- CN$_{3}$V$_{4}$ (space group No. 221), -1.2% uniaxial strain along [001]: GFN1-xTB (tight binding) strain energy 0.641 meV/atom, σ (uniaxial, tension positive) -3.297 GPa
- Fe$_{2}$Ni$_{3}$Pt$_{3}$ (space group No. 25), +1.6% biaxial strain in the (001) plane: SCAN computed bandgap energy 0.00 eV
- TiSn3S4Te4 (space group R3m), -2.4% biaxial strain in the (0001) plane: PET-OMat-S (machine-learned potential) volume per atom 28.2 Å3/atom
- C$_{3}$Si$_{2}$Sn (space group No. 156): PBE ΔH$_{f}$ 0.36 eV per atom
- CdClInS$_{2}$ (space group No. 10): r²SCAN ΔH$_{f}$ -0.75 eV per atom
- LuO$_{4}$Ta (space group No. 65): PBEsol calculated density 9.111 g/cc, ⟨d$_{NN}$⟩ 2.015 angstrom, unit-cell edge length a 6.846 angstrom, length of lattice vector b 7.022 angstrom, unit-cell parameter c 3.184 angstrom, ⟨d$_{NN}$⟩ (Lu site, 6-fold coordination) 2.193 angstrom; vs lab value: LuO4Ta (phase not stated): density = 9.75 g/cm³
- F$_{4}$Sn (space group No. 139), -0.8% biaxial strain in the (001) plane: LDA effective mass of electrons 0.54 m_0
- P$_{4}$Si$_{3}$ (space group No. 159): PBE+D3 computed bandgap energy 0.77 eV
- ordered Zr$_{0.5}$Ti$_{0.5}$O$_{2}$ (space group No. 115): PBE (remark: doubtful: it includes the strain energy of another functional's geometry) ΔH$_{f}$ -3.10 eV per atom; vs lab value: ZrTiO4 (Pbcn): formation enthalpy = -2024.1 kJ/mol (298 K)
- 2H-CuInO2 (space group P63/mmc), +3.6% biaxial strain in the (0001) plane: PET-OMAD-S+D3(BJ) (machine-learned potential) minimum optical phonon frequency ω$_{min}$ at the Γ point (imaginary modes negative) 25.89 cm^-1
- ScBN2 (space group P3m1): revTPSS volume per atom 10.3 Å3/atom
- N$_{8}$Si$_{3}$Ti$_{3}$ (space group No. 166): PET-OMat-S+D3(BJ) (machine-learned potential) C44 73.57 GPa, Poisson's ratio (Voigt–Reuss–Hill average) 0.324, polycrystalline longitudinal sound velocity 9.519 km s⁻¹, shear sound speed (polycrystalline) 4.856 km s⁻¹, Debye temperature from elastic constants 762.3 K
- cubic O$_{3}$SrTi (space group No. 221), -2.4% uniaxial strain along [111]: SevenNet-0 (machine-learned potential) volume per atom 12.1 Å3/atom; vs lab value: unstrained O3SrTi (Pm-3m): volume = 11.91 Å³/atom (diffraction)
- GeN$_{4}$Si$_{2}$ (space group No. 11): r²SCAN effective mass of electrons 0.42 m_0
- HfRe2 (space group P63/mmc): PET-MAD-S 1.6 (machine-learned potential) ΔH$_{f}$ -0.45 eV per atom
- HfZr2Nb2N5 (space group R3m): LDA (remark: doubtful: it includes the strain energy of another functional's geometry) ΔH$_{f}$ -1.87 eV per atom
- ILuO (space group No. 129), +2% biaxial strain in the (001) plane: PBE+D3(BJ) computed smallest valence-to-conduction band gap at the same k-point 3.351 eV
- Al3B5N8 (space group Cm): GLLB-SC hole effective mass (harmonic mean over directions) 0.745 m_0
- Pr2Fe7Hg4In12 (space group Cmmm): PBE ΔH$_{f}$ 0.13 eV per atom
- cinnabar-type HgTe, +2% biaxial strain in the (0001) plane: r²SCAN effective mass of electrons 0.46 m_0; vs lab value: unstrained HgTe (phase not stated): electron mass = 0.03 m_e (bulk, approximate value)
- Hg$_{7}$S$_{6}$Se (space group No. 160): PBE ΔH$_{f}$ -0.13 eV per atom
- ordered PdGe$_{0.4}$Si$_{0.6}$ (space group No. 12): PBEsol mean first-shell distance ⟨R⟩ for the Pd site 2.880 angstrom
- Se$_{2}$Zr, 2D form, +6% uniaxial strain in its plane, at right angles to a shortest lattice vector: GFN1-xTB (tight binding) strain energy 20.22 meV/atom, uniaxial stress as force per unit width (positive for tension) 2.417 N/m
- FeMnNi$_{2}$P$_{2}$ (space group No. 31): PBEsol near-Fermi-level density of states (DOS, window half-width ≈ 0.4 eV) 0.710 states/eV per atom, electron spin polarization in an energy window around E$_{F}$ -50.44 %, largest local magnetic moment (spin contribution) 1.984 Bohr magnetons